Simulation summary

| Formula | Symmetry | Case | Theory | Result | experiment |
|---|---|---|---|---|---|
| CoO2H | C2/m, no. 12 | - | r²SCAN | volume 7.6 Å³ per atom | CoO2H (P63/mmc): volume 7.77 Å³/atom (diffraction) |
| LiScZrO4 | Imma | - | r²SCAN | net magnetic moment 0.00 μB per atom | - |
| GaMnGe | P4/nmm, no. 129 | - | r²SCAN | shear modulus 43 GPa; Young's modulus 108 GPa | - |
| ZnHf3N | Pm-3m, no. 221 | - | GGA-PBE | formation energy -0.71 eV per atom | - |
| La3SbSe2 | I4/mmm, no. 139 | element: F | r2SCAN+rVV10 | size of the change of volume for each F atom added 5.7 Å³ | - |
| AlNaSe2 | I-42d, no. 122 | - | r²SCAN | net magnetic moment 0.00 μB per atom | - |
| Bi2Ge2Te5 | P-3m1, no. 164 | - | HSE | calculated band gap 0.26 eV | - |
| IrCs2H5 | P4/mmm, no. 123 | - | HSE | calculated least direct gap 2.17 eV | - |
| InIrPa | P-62m, no. 189 | - | r²SCAN | volume 21.2 Å³ per atom | - |
| FeLi2O3 | P21/c, no. 14 | double counting: following, kelvin: 600 | PBEsol+DMFT at 600 K, paramagnetic | gap of the paramagnet by DMFT 0.6 eV; paramagnet's largest lasting local moment along one axis by DMFT 3.8 μB; largest instantaneous local moment along one axis by DMFT 3.94 μB | - |
| Ti5SiBi2 | I4/mcm, no. 140 | - | r²SCAN | density 7.83 g/cm³; energy above competing phases 22 meV/atom; cohesive energy 4.52 eV/atom; states at Fermi level 0.81 per eV per atom | - |
| La2SeS2 | Pnma, no. 62 | gap: G0W0, wavelength: 589, thickness: 500 | r2SCAN with independent particles and G0W0's gap | spread of the onset of absorption between polarisations 0.37 eV; absorption coefficient at 589 nm 0.03 per μm; limiting solar efficiency of a film 500 nm thick 9.1 %; electronic permittivity by independent particles 6.67 | - |
| FeN | F-43m | double counting: following, kelvin: 600 | PBEsol+DMFT at 600 K with no U on the anions | magnetic ions' share of the states at the poorer edge of the gap by DMFT, taken as 0 if there is no gap or a wide band sets it 0.0 % | - |
| Mg2AsN3 | Cmc21, no. 36 | - | HSE | calculated band gap 2.55 eV | - |
| Bi2CoFeO6 | P2/c | - | r2SCAN+U | net magnetic moment 0.00 μB per atom | - |
| Si | P43212, no. 96 | - | r²SCAN | formation energy 0.20 eV per atom | - |
| Ta2LiNaO6 | Immm, no. 71 | - | r²SCAN | density 7.26 g/cm³; energy above competing phases 21 meV/atom; cohesive energy 6.46 eV/atom | - |
| CuZrSiP | P4/nmm, no. 129 | compare: mixture | GGA-PBEsol | band gap in PBEsol 0.00 eV | - |
| chalcostibite CuSbS2 | - | - | r²SCAN | net magnetic moment 0.00 μB per atom | - |
| Al2CuFe | Fm-3m, no. 225 | - | r²SCAN | formation energy -0.23 eV per atom | - |
| GaLaSr2O5 | Fmmm, no. 69 | - | r²SCAN | net magnetic moment 0.00 μB per atom | - |
| Dion–Jacobson Nb3Ca2CsO10 | P4/mmm, no. 123 | - | r²SCAN | volume 14.6 Å³ per atom | - |
| NaTl | Cmcm | - | r²SCAN | net magnetic moment 0.00 μB per atom | - |
| Ni3O5 | C2/c, no. 15 | - | GGA-PBE | formation energy -0.71 eV per atom | - |
| Mo2Fe2Y3O13 | P1, no. 1 | - | r2SCAN+U | volume 12.8 Å³ per atom | - |
| CrAlZnCuSe4 | C2, no. 5 | - | r2SCAN+rVV10 | largest atomic moment 3.48 μB; magnetisation 0.26 T; size of the spin polarisation at Fermi level 100 %; lead of parallel spins over the best other order 10.1 meV per magnetic atom | - |
| InLiK2Sb2 | Ibam, no. 72 | - | GGA-PBE | net magnetic moment 0.00 μB per atom | - |
| rhombohedral YOF | R-3m | - | GGA-PBE | shear modulus 61 GPa; Young's modulus 159 GPa | - |
| TlCl | Pnma, no. 62 | - | r2SCAN+rVV10 | shear modulus 8 GPa; Young's modulus 21 GPa | TlCl (Pm-3m): shear modulus 9.2 GPa, Young's modulus 24 GPa |
| ThPaSb | P4/nmm | - | GGA-PBE | volume 28.6 Å³ per atom | - |
| monoclinic Y2O3 | C2/m | - | GGA-PBE | density 5.37 g/cm³; cohesive energy 7.08 eV/atom | density 5.43 g/cm³ (monoclinic); Y2O3 (Ia-3): cohesive energy 7.257 eV per atom (heats of formation) |
| Cr2O3Cl3 | Cc, no. 9 | - | r2SCAN+rVV10 | net magnetic moment 0.00 μB per atom | - |